Simulation summary

compound & symmetry & system & functional & calculated E$_{g}$ [eV] & experiment \\
\hline
In$_{2}$GaSe$_{2}$S & - & isolated sheet, uniaxial strain ε$_{xx}$ = -1.5%, x ∥ shortest lattice vector & HSE06@PBE & 2.41 & - \\
α-tellurium(IV) oxide & - & (001) plane strained biaxially by +1.6% & LDA & 2.64 & unstrained TeO2 (α, P41212): optical gap 3.75 eV \\
Li$_{2}$TaNbO$_{6}$ & R3 & (0001) plane strained biaxially by +1% & HSE06@PBE & 5.99 & - \\
Ga$_{3}$As$_{2}$Sb & P3m1 & +2% equibiaxial strain in (0001), other strain components zero & PBE & 0.00 & - \\
Ru$_{2}$Cl$_{3}$Br$_{3}$ & Pm & (001) plane strained biaxially by -0.5% & PBE & 0.00 & - \\
WMo & Cmmm & +2.4% biaxial strain in the (100) plane, other dimensions held & LDA & 0.00 & - \\
ScInN$_{2}$ & R-3m & - & B3LYP & 3.50 & - \\
RhCuAl$_{4}$ & I422 & -2% [001] uniaxial strain & PBE & 0.00 & - \\
YScAlN$_{3}$ & P3m1 & - & GW (G0W0 from PBE) & 1.00 & - \\
PbGeSe$_{3}$ & P3m1 & +3% equibiaxial strain in (0001), other strain components zero & PBE & 0.00 & - \\
SnSe$_{2}$O$_{6}$ & Pa-3 & - & r2SCAN & 3.67 & - \\
InTe & C2/m & - & HSE06@PBE & 0.48 & InTe (tetragonal TlSe-type, I4/mcm): band gap 0.4 eV (77 K, scanning tunnelling spectroscopy) \\